DFT results

Compound	Symmetry	Case	Method	Theoretical direct gap E_g,dir [eV]	measured
trigonal HfSnS2Se2	P3m1	-	r²SCAN+rVV10	1.355	-
chalcopyrite CuAlSe2	-	+3% biaxial strain in the (001) plane	PBEsol	0.812	unstrained CuAlSe2 (I-42d): band gap = 2.67 eV (295 K)
trigonal ordered Hg0.5Zn0.5Te	P3m1	+1.5% biaxial strain in the (0001) plane, other dimensions held	r2SCAN	0.196	-
orthorhombic PbTiO3	Amm2	+2% biaxial strain in the (001) plane, other dimensions held	PBE0	4.432	-
monoclinic Na2CO3	-	-	HSE06@PBE	6.106	-
trigonal PbSiC2	P3m1	-3% biaxial strain in the (0001) plane, other dimensions held	PBEsol	0.622	-
H2CdTiO4	Pm	-	PBE	2.627	-
W2SSeTe2	P3m1	-	HSEsol	0.641	-
monoclinic CdPTe3	C2/m	-2.25% uniaxial strain along [100]	HSE06@PBE	1.080	-
rhombohedral MgAl2HfO6	R32	-	HSE06@PBE	5.551	-
willemite-II Si3N4	I-43d	+1.5% uniaxial strain along [111]	PBEsol	4.018	unstrained Si3N4 (γ, spinel, Fd-3m): band gap = 5.05 eV
rutile SnO2	-	-	GW (G₀W₀@PBEsol)	1.929	band gap = 3.5 eV (approximate)